Calculated properties

FePb2TaO6 [Fm-3m]
functional: GGA-PBE
remark: doubtful
largest spin moment on one atom: 3.994 μB
observed: FePb2TaO6 (alloy, R3m): ordered moment 3.08 μB (for Fe, 10 K, neutron powder diffraction)

ZnMnSe2 [R3m], on the lattice of CdMnSe2
functional: GGA-PBE
largest spin moment on one atom: 4.272 μB

SrMnO3 [Pm-3m]
functional: AM05
remark: not the ground state
largest spin moment on one atom: 2.361 μB
observed: ordered moment 2.6 μB (cubic, for Mn, 77 K)

CsMnTlF6 [Imma]
functional: r2SCAN meta-GGA
largest spin moment on one atom: 4.520 μB

HfTi2NbO8 [Cmmm]
functional: r2SCAN meta-GGA
largest spin moment on one atom: 0.333 μB

ZrCo3B3C [P63/m]
functional: GGA-PBE
largest spin moment on one atom: 0.000 μB

VAl3O6 [R3]
functional: DFT-LDA
largest spin moment on one atom: 1.639 μB

TlVOF4 [P21/c]
functional: r2SCAN meta-GGA
largest spin moment on one atom: 0.000 μB

goethite (HFeO2) [Pnma], ferromagnetically ordered
functional: GGA-PBEsol
largest spin moment on one atom: 3.443 μB
observed: HFeO2 (α (goethite), Pnma): ordered moment 4 μB (for Fe)

Ti4Cr2AlSn4 [Immm]
functional: GGA-PBE
largest spin moment on one atom: 2.570 μB

lanthanum ferrite [R-3c], AFM stacking of FM (0001) layers
functional: GGA-PBEsol
largest spin moment on one atom: 3.653 μB
observed: LaFeO3 (Pnma): ordered moment 4.6 μB (for Fe)

SrBaRu2O6 [Fm-3m], -4.5% biaxial strain in the (001) plane
functional: GGA-PBE
remark: doubtful
largest spin moment on one atom: 0.000 μB

trirutile-type nickel tantalate
functional: r2SCAN meta-GGA
largest spin moment on one atom: 1.690 μB
observed: ordered moment 1.93 μB (tri-rutile, for Ni, 2 K, neutron powder diffraction)

InVP2Cl2 [Pm]
functional: DFT-LDA
largest spin moment on one atom: 2.095 μB

MgNiO2 [C2/m], under biaxial strain of +1.5% in the (001) plane
functional: r²SCAN+rVV10
largest spin moment on one atom: 1.667 μB

spinel cobalt chromite [Fd-3m]
functional: PBE+U
largest spin moment on one atom: 2.940 μB